Computed values

According to MACE-MPA-0 (machine-learned potential), NaHgSbS4 in I-4 has a cell volume per atom of 30.9 Å3/atom.
At the PET-OMat-S (machine-learned potential) level, NaGeAs in R3m shows a bulk modulus K of 33 GPa.
According to r2SCAN, Al2Ir3Ta in P4/mmm has a near-Fermi-level density of states (DOS, window half-width ≈ 0.2 eV) of 0.249 states/eV per atom, an isotropically averaged Drude plasma energy of 6.163 eV, an in-plane Drude plasma frequency of 6.168 eV, a ħω_p,c of 6.153 eV, a (ρλ)_avg over directions of 12.00 10⁻¹⁶ Ω m² and a ρλ figure of merit for basal-plane transport of 11.30 10⁻¹⁶ Ω m².
According to r2SCAN+SOC, ZrNb2N in P4/nmm has a cell volume per atom of 15.4 Å3/atom.
According to PBEsol, SnPb5S2Te4 in Pm (-2.4% biaxial strain in the (100) plane) has a lowest zone-center optical phonon frequency (negative if imaginary) of 28.84 1/cm.
At the optB86b-vdW level, ordered CdBeS1.5Se0.5 in Amm2 (at 2.5 GPa) shows a calculated minimum direct band gap of 1.512 eV.
According to PET-OMat-S+D3(BJ) (machine-learned potential), stannite copper cadmium germanium selenide (+1.6% uniaxial strain along [100], other dimensions held) has an E(ε) − E(0) of 1.507 meV/atom and a uniaxial stress (+ tensile, − compressive) of 1.296 GPa.
According to r2SCAN, Ba2SrLa4O9 in R3 (remark: doubtful) has a hole effective mass (harmonic mean over directions) of 2.920 m_e.
At the PBEsol level, WMo2C3 in Cm shows a cell volume per atom of 10.2 Å3/atom.
According to HSE06, Al4Fe5Si in P4/mmm (remark: doubtful: the cell isn't fully relaxed) has a heat of formation of -0.07 eV/atom.
At the r2SCAN+SOC level, NbAu4 in I4/m shows a cell volume per atom of 17.3 Å3/atom.
At the PET-OMat-S (machine-learned potential) level, ZnAu3Sc2Mg2 in P-4m2 shows an elastic stiffness coefficient c44 of 50.33 GPa, a Poisson's ratio (Voigt–Reuss–Hill average) of 0.343, a polycrystalline longitudinal elastic wave velocity v_l of 3.828 km/s, a polycrystalline shear wave velocity of 1.870 km/s and a Debye characteristic temperature from elastic data of 236.2 K.
At the PET-MAD-S 1.6 (machine-learned potential) level, Na2AsF5 in I4mm shows a lowest zone-center optical phonon frequency (negative if imaginary) of -117.4 1/cm.
According to HSE06, Rh2Re in Immm has a lowest zone-center optical phonon frequency (negative if imaginary) of 132.5 1/cm.
At the LDA level, ordered In0.5Al0.5BP2 in Pmm2 (remark: doubtful: the gap is so narrow that the bands may be inverted) shows an electron effective mass m* of 0.47 m_e.
According to LDA, CO2 (carbon dioxide) in P4_2/mnm has a calculated bandgap of 6.52 eV.
At the PBEsol+D3(BJ) level, InB3P2Sb2 in C2 (remark: doubtful: it includes the strain energy of another functional's geometry) shows a heat of formation of 0.20 eV/atom.
According to HSE12s, AlOsO4 in P2_1/c has a largest on-site spin moment of 0.585 Bohr magnetons.
At the r2SCAN level, NiCoYLaSe6 in R3 shows a cell volume per atom of 20.8 Å3/atom.
At the r2SCAN level, NbTaHfC2 in Imm2 (-1% biaxial strain in the (001) plane) (remark: without LO-TO splitting) shows a maximum zone-center phonon frequency (no LO-TO splitting) of 652 1/cm.
According to PBEsol, CuMoZr2 in Fm-3m has a heat of formation of -0.08 eV/atom.
According to v2-sregTM, Al3Fe4 in I4/mmm has a near-Fermi-level density of states (DOS, window half-width ≈ 0.2 eV) of 0.450 states/eV per atom, an electron spin polarization in an energy window around E_F of 3.89 % and a largest on-site spin moment of 2.408 Bohr magnetons.
According to HISS, CrAu4 in C2/m (+4.5% biaxial strain in the (001) plane, other dimensions held) has a near-Fermi-level density of states (DOS, window half-width ≈ 0.4 eV) of 0.258 states/eV per atom, a largest on-site spin moment of 4.302 Bohr magnetons, an E(ε) − E(0) of 52.95 meV/atom and an average in-plane stress (tensile positive) of 9.534 GPa. Measurements on unstrained CrAu4 (Au4X structure, I4/m) find an ordered moment of 3.2 μB (for Cr, literature magnetic measurement).
At the PET-OMAD-S (machine-learned potential) level, YIn2Al in P4/mmm shows an elastic stiffness coefficient c44 of 45.65 GPa, a Poisson's ratio (Voigt–Reuss–Hill average) of 0.252, a polycrystalline longitudinal elastic wave velocity v_l of 4.285 km/s, a polycrystalline shear wave velocity of 2.467 km/s and a Debye characteristic temperature from elastic data of 290.7 K.
At the HSE06 level, Rb2ThCl4IBr in Cm shows a Rb-site bond distance averaged over the first neighbor shell of 3.907 Å.
According to r2SCAN, Sn2CuNiCo in P3m1 (+1% biaxial strain in the (11-20) plane) (remark: without LO-TO splitting) has a maximum zone-center phonon frequency (no LO-TO splitting) of 266 1/cm.
According to HSE06, ordered Sc0.25In0.25Al0.5N in P-4m2 has a calculated bandgap of 3.12 eV.
According to PBEsol, RuSn4P4 in P1 (remark: doubtful) has a static dielectric constant κ of 26.1.
According to r2SCAN, ordered In0.25Al0.75As0.25P0.25Sb0.5 in Cm has a cell volume per atom of 26.6 Å3/atom.
At the HSE06 level, In2SbTe in P4/mmm shows a heat of formation of -0.21 eV/atom.
According to PET-OMAD-S (machine-learned potential), TlAlNP in Pmc21 has a bulk modulus K of 93 GPa.
According to r2SCAN, TaV2MoO6 in R3 (at 2.5 GPa) (remark: doubtful) has a total magnetic moment per atom of 0.30 μB/atom.